Formula  Space group  Case  Theory  Remark  Result  lab value
Zr₂CS MAX phase  -  neutral vacant carbon site, 32-site supercell  DFT (r2SCAN)  doubtful  density of states within about 0.4 eV of the Fermi level 0.338 states/eV per atom  -
Pt2GeSi  P21/m  (010) surface, 5.5 Å film  DFT-PBE  -  density of states within about 0.2 eV of the Fermi level 0.471 states/eV per atom  -
CuSnO2  P4mm  sheet, 2 layers  vdW-DF  doubtful  work function 4.81 eV  -
ordered Sn₀.₅Si₀.₅C  P6₃mc  bismuth on the tin site, 25% Bi-doped  DFT-PBE  -  net spin moment of the cell 1 μB; largest spin moment on one atom 0.372 μB  -
Al₂AgNi  R3m  -  EAM (force field)  doubtful: it relaxed to a cell whose proportions differ from the given one's by over 8%  shear modulus (Hill average) 36.17 GPa; Young's modulus (Hill average) 97.51 GPa; elastic constant C11 168.0 GPa; elastic constant C12 86.83 GPa; elastic constant C13 74.76 GPa; elastic constant C33 155.9 GPa  -
InCuSSe(112̄0)  P3m1  d_slab = 8.0 Å  WC  -  ionization energy 4.99 eV  -
Ru(101̄0)  -  d_slab = 11.7 Å  DFT-PBEsol  -  surface energy 3.40 J/m²  -
ZnGaInO₄(112̄0)  R3m  d_slab = 5.0 Å  DFT-PBE  -  ionization energy 5.87 eV  -
IrSrO₃  Cmcm  -  DFT-PBEsol  -  density of states within about 0.4 eV of the Fermi level 0.492 states/eV per atom; spin polarisation near the Fermi level -5.73 %; largest spin moment on one atom 0.213 μB  -
MoSSe  P6₃mc  atomically thin sheet, 1 monolayer  PBE+D3(BJ)  -  hole mass (harmonic mean over directions) 0.671 m_e  -
tetragonal perovskite TaNaO₃  -  -  MACE-MPA-0+D3(BJ) (machine-learned potential)  -  volume 12.0 Å³ per atom  TaNaO3 (Pnma): volume 11.74 Å³/atom (diffraction)
Al₄Ni  C2/m  neutral vacant aluminum site, 30-site supercell  DFT-PBEsol  -  density of states within about 0.4 eV of the Fermi level 0.416 states/eV per atom  -
BiSr₄Sb  I4mm  -  SevenNet-0 (machine-learned potential)  -  volume 39.1 Å³ per atom  -
MgZnAl8Hf2N12  Cm  -  DFT-PBEsol  -  density 5.042 g/cm³; mean distance to the nearest neighbour 1.911 Å; lattice constant a 5.604 Å; lattice constant b 9.720 Å; lattice constant c 10.04 Å; β of the conventional cell 90.00 °  -
RuPt  P-6m2  (11-20) surface, 5.5 Å film  r2SCAN+rVV10  doubtful: it includes the strain energy of another functional's geometry  surface energy 2.84 J/m²  -
CrMo₂NbN₄  P6̄m2  indium on the chromium site, 1 out of 4  DFT-PBEsol  -  substitution energy 3.57 eV  -
Ag(111)  -  d_slab = 7.2 Å  SCC-DFTB (tight binding)  -  surface energy 1.11 J/m²  Ag (Fm-3m): mean surface energy 1.14 J/m² (crystal-vapor)
HfTa3  Cmmm  (010) surface, 11.8 Å film  WC  -  calculated band gap 0.00 eV  -
MnS  Fm3̄m  -  DFT-PBEsol  not the ground state  density of states within about 0.2 eV of the Fermi level 0.621 states/eV per atom; mean Fermi velocity 5.741 10⁵ m/s; spin polarisation near the Fermi level -20.72 %; largest spin moment on one atom 3.830 μB  ordered moment 4.54 μB (for Mn, at 4.2 K, by neutron diffraction)
AlGa₂P₃(100)  I4̄m2  d_slab = 3.9 Å  HSE06@PBE  -  ionization energy 6.21 eV  -
NbVO₄  Imm2  fluorine on the oxygen site (next to 1 Nb and 2 V), 6.25% F-doped  DFT-PBEsol  doubtful: the average over energy may be far from the value at the Fermi level itself, and can even change the other way  density of states within about 0.4 eV of the Fermi level 0.315 states/eV per atom; spin polarisation near the Fermi level 56.57 %  -
Ga₃Mn₆MgAs₃  P6̄m2  -  LAK  -  magnetic moment 1.16 μB per atom  -
TiTaSr₂O₆  Fm3̄m  -  revPBE  doubtful: the cell and its end members may not have kept one structure  energy of mixing from SrTiO3 and SrTaO3 in the Pm-3m structure -52.36 meV/atom  -
LiNbO2  P63/mmc  (11-20) surface, 4.3 Å film  MACE-MPA-0+D3(BJ) (machine-learned potential)  -  surface energy 1.97 J/m²  -